Ta3Nb4VN8 [Cm], +1.2% biaxial strain in the (001) plane / r²SCAN / computed bandgap: 0.00 eV
LaZrNO2 [Pmma] / mBJ / computed direct gap Eg,dir: 1.794 eV; vs observed: LaZrNO2 (Pnma): band gap 2.8 eV
PrFe6Sn6 [Cmcm] / PBE / unit-cell edge length a: 9.042 angstrom / b-axis length: 18.88 angstrom / c-axis lattice parameter: 5.462 angstrom
Li2PbSn [P4/mmm], -1.5% axial strain in the [110] direction / vdW-DF-cx (remark: doubtful) / E_strained − E_unstrained: 0.670 meV atom⁻¹